First-principles data

As measured, unstrained CeO2 (Fm-3m) has a static permittivity of 23 (microwave dielectric resonator). Calculations on ceria (CeO2) in #225 (-1.5% isotropic strain within the (110) plane) with DFT (PBEsol) yield a static relative permittivity of 27.1.
With DFT (PBEsol), we obtain for Ca3Al2Se6 in #146 a mean clamped-ion dielectric constant of 5.492 and a static refractive index n(0) averaged over directions of 2.344.
With HSE06 hybrid DFT, we obtain for SrZn2As2 in P-3m1 (remark: doubtful: it includes the strain energy of another functional's geometry) an E_form of -0.80 eV/atom.
With PET-OMat-S (machine-learned potential), we obtain for cubic inverse perovskite Ca3GeO (under uniaxial strain of +1.5% in the [001] direction) (remark: without LO-TO splitting) a highest-frequency Γ mode without LO–TO splitting of 329 cm-1.